DFT results

PET-OMat-S (machine-learned potential) predicts that Mg2O3Zn [P-3m1, #164] ((0001)-plane biaxial strain: +2%) has a volume of 10.1 Å³/atom.
PET-OMat-S (machine-learned potential) gives Ge2PdPt3Si2 [Pm, #6] a volume of 16.0 Å³/atom.
MACE-MPA-0 (machine-learned potential) gives GeN2Sn [R-3m, #166] (external pressure of 7.5 GPa) a volume of 12.9 Å³/atom.
PBEsol gives MoN5Ta2W2 [C2, #5] (external pressure of 6 GPa) a volume of 10.1 Å³/atom.
Experimentally, Se (P3121) has a volume of 27.10 Å³/atom (diffraction). PBE gives selenium [P3121, #152] (remark: doubtful: it relaxed to a cell whose proportions differ from the given one's by over 8%) a volume of 29.3 Å³/atom.
PET-OMat-S (machine-learned potential) gives Co3Ni2Si10 [I4/mmm] a volume of 12.9 Å³/atom.
MACE-MPA-0 (machine-learned potential) predicts that defect chalcopyrite CdAl2Te4 [I-4] (-2% uniaxial strain along [100]) has a volume of 33.9 Å³/atom.
r2SCAN+D3(BJ) gives HfPtSSe3 [P3m1, #156] a volume of 22.9 Å³/atom.
PBE predicts that AsGa3PSb [P3m1, #156] has a volume of 25.0 Å³/atom.
rigid-ion Morse (force field) gives GeO6SnZn2 [R3, #146] ((10-10)-plane biaxial strain: +1.6%) a volume of 10.4 Å³/atom.
In the lab, unstrained SiO2 (P3221) shows a volume of 12.56 Å³/atom (298 K, diffraction). SevenNet-l3i5 (machine-learned potential) gives silica [Fddd, #70] (+1.2% strain applied along the [001] axis) a volume of 14.1 Å³/atom.
MACE-MPA-0 (machine-learned potential) predicts that Ba2O9SrZr3 [Pmm2, #25] has a volume of 15.2 Å³/atom.
PBE gives HfO6Pb2Ti [I4mm, #107] a volume of 13.7 Å³/atom.
PBEsol gives Au2CoRh [C2/m, #12] a volume of 14.7 Å³/atom.
PBEsol predicts that PbZn3S4 [R3m] has a volume of 22.1 Å³/atom.
PBEsol predicts that Ga3InN6Y2 [P31m, #157] has a volume of 14.2 Å³/atom.
PBE+D3(BJ) gives WHfSe2Te2 [P-6m2] (-2% uniaxial strain along [11-20]) a volume of 22.8 Å³/atom.
r2SCAN+D3(BJ) gives Mo2S3Se [P21/m, #11] a volume of 18.6 Å³/atom.
PET-OMAD-S (machine-learned potential) gives FeB-type titanium monosilicide [Pnma, #62] ((100)-plane biaxial strain: +2.4%) a volume of 14.9 Å³/atom.
revPBE predicts that L12 FePd3 [Pm-3m] has a volume of 15.0 Å³/atom.
PBEsol gives GeMnO6Sr2 [P-3m1, #164] (external pressure of 1.5 GPa) (remark: not the ground state) a volume of 12.2 Å³/atom.
PET-MAD-S 1.6+D3(BJ) (machine-learned potential) predicts that AsLi6NbO8 [P2, #3] (+3% strain applied along the [010] axis) has a volume of 8.8 Å³/atom.
LAK gives Ge3Si5 [P3m1, #156] a volume of 21.7 Å³/atom.
When Si2N2O (Cmc21) at ambient pressure is measured, the volume is 11.70 Å³/atom (diffraction). PET-OMAD-S (machine-learned potential) predicts that Si2N2O [Cmc21] (at 5 GPa) has a volume of 11.4 Å³/atom.